Within PET-OMAD-S (machine-learned potential), AlB2-type HfB2 (at 16 GPa) is found to have a volume of 9.1 Å³ per atom. Measurements on HfB2 (P6/mmm) at ambient pressure find a volume of 9.90 Å³/atom (diffraction).
Within rev-vdW-DF2, SnReS2Se2 (P3m1) is found to have a density of 6.583 g/cm³, a mean distance to the nearest neighbour of 2.539 Å, a lattice constant a of 3.611 Å, a lattice constant c of 11.77 Å and a mean distance from the Re site to its 6 nearest neighbours of 2.496 Å.
Within HSE06@PBE, ordered Al0.2Ga0.8As (I-4) is found to have a theoretical band gap of 1.53 eV. Measurements on Al0.2Ga0.8As (alloy, F-43m) find a band gap of 1.7 eV (film, host layers of quantum well solar cell).
TiSi (Cmmm) (-0.8% biaxial strain in the (010) plane) was studied in PBEsol, where its lattice constant a equals 3.602 Å, its lattice constant b equals 4.152 Å, its lattice constant c equals 3.755 Å, its density equals 4.492 g/cm³, its mean distance to the nearest neighbour equals 2.602 Å and its shortest distance from Si to its first shell of neighbours equals 2.602 Å. Experimentally, unstrained TiSi (orthorhombic, Pnma) has a density of 4.24 g/cm³.